| crystal | space group | case | measured | functional | result |
|---|---|---|---|---|---|
| GaAl3N4 | Pm | - | - | PBEsol | lattice parameter a 5.043 Å; b-axis length 3.130 Å; c 5.417 Å; mass per unit volume 4.014 g/cm^3; average nearest-neighbor distance 1.897 Å; conventional-cell β 90.03 deg |
| LiVF4 | I41/a | no spin | - | PBEsol | lattice parameter a 4.824 Å; c 9.813 Å; mass per unit volume 3.893 g/cm^3; average nearest-neighbor distance 1.904 Å |
| Sn3S5Se | No. 156 | - | - | PBE+D3(BJ) | lattice parameter a 3.696 Å; c 17.51 Å; mass per unit volume 4.773 g/cm^3; average nearest-neighbor distance 2.602 Å; shortest bond length from Sn to its first coordination sphere 2.589 Å; distance from Sn to its farthest first-shell neighbor 2.687 Å |
| BaMnSb2 | No. 139 | -1.5% uniaxial strain along [110] | unstrained BaMnSb2 (I4/mmm): a = 4.53, c = 24.34 Å (diffraction) | r2SCAN | lattice parameter a 4.451 Å; c 24.86 Å; mass per unit volume 5.876 g/cm^3; average nearest-neighbor distance 3.055 Å; shortest bond length from Mn to its first coordination sphere 2.765 Å; distance from Mn to its farthest first-shell neighbor 2.765 Å |
| In2YAl3N6 | Cm | +0.5% biaxial strain in the (001) plane | - | PBEsol | lattice parameter a 12.41 Å; b-axis length 3.360 Å; c 7.807 Å; mass per unit volume 5.086 g/cm^3; average nearest-neighbor distance 1.963 Å; shortest bond length from Y to its first coordination sphere 2.163 Å |
| WMo3S3Se5 | No. 156 | -3.6% biaxial strain in the (0001) plane | - | PBE+D3(BJ) | lattice parameter a 3.111 Å; c 25.33 Å; mass per unit volume 7.530 g/cm^3; average nearest-neighbor distance 2.445 Å; shortest bond length from S to its first coordination sphere 2.383 Å; distance from S to its farthest first-shell neighbor 2.393 Å |
| GeSi2N4 | No. 9 | -1% biaxial strain in the (001) plane | - | PBEsol | lattice parameter a 6.496 Å; b-axis length 9.266 Å; c 5.710 Å; mass per unit volume 4.336 g/cm^3; average nearest-neighbor distance 1.751 Å; shortest bond length from Ge to its first coordination sphere 1.823 Å |
| Ta5HfC3Si3 | No. 8 | -1% biaxial strain in the (001) plane | - | PBEsol | lattice parameter a 19.60 Å; b-axis length 3.102 Å; c 5.584 Å; mass per unit volume 12.09 g/cm^3; average nearest-neighbor distance 2.255 Å; shortest bond length from Si to its first coordination sphere 2.398 Å |